Na2SrSnS4 (R3c): calculated and measured properties

Volume. Calculations give 24.6 Å³/atom with r2SCAN meta-GGA. In the lab it is 24.32 Å³/atom (296 K, diffraction).

Density. Calculations give 3.21 g/cm³ with r2SCAN meta-GGA. Experiment gives 3.248 g/cm³ (trigonal, calculated from X-ray cell).

Band gap. Calculations give 2.77 eV with r2SCAN meta-GGA and 3.34 eV with HSE06 hybrid DFT. Experiment gives 3.12 eV (optical gap, at an unstated temperature, from the absorption edge).